Computed values

monoclinic SnHgZnO3 (Cm, #8), P = 8 GPa | PBEsol | calculated E_gap 0.00 eV
beta-BiNbO4 | PBEsol | calculated E_gap 2.52 eV [observed: band gap 3.36 eV (powder, diffuse reflectance)]
orthorhombic Sn2O3 (Cmcm, #63) | HSE06@PBE | calculated E_gap 2.47 eV
CdZnSeTe (P3m1), -0.5% biaxial strain in the (0001) plane | WC | calculated E_gap 0.00 eV
zinc-blende InP (F-43m), +2.4% shear strain between [110] and [001] | HSE06@PBE | calculated E_gap 0.99 eV [observed: unstrained InP (sphalerite, F-43m): band gap 1.35 eV (at Γ)]
orthorhombic HfZr2SiO8 (Pmmm, #47) | PBEsol | calculated E_gap 1.65 eV
monoclinic CdSnO3 (C2/m, #12) | HSE06@PBE | calculated E_gap 2.23 eV [observed: CdSnO3 (Pnma): band gap 3.0 eV (powder)]
trigonal InGaAlN3 (P3m1, #156), +0.75% isotropic strain within the (0001) plane | HSE06@PBE | calculated E_gap 1.61 eV
TaNbAs2 (Imm2), +1% biaxial strain in the (001) plane | LDA | calculated E_gap 0.00 eV
hexagonal GaI3O9 (P63, #173) | PBEsol | calculated E_gap 3.11 eV [observed: band gap 3.94 eV (powder, optical measurement)]
rhombohedral CdGeTi2O6 (R3, #146), keeping the MgGeTi2O6 lattice | PBEsol+U | calculated E_gap 1.42 eV
InGa4AlN6 (Cm), +2% uniaxial strain along [100] | LDA | calculated E_gap 1.61 eV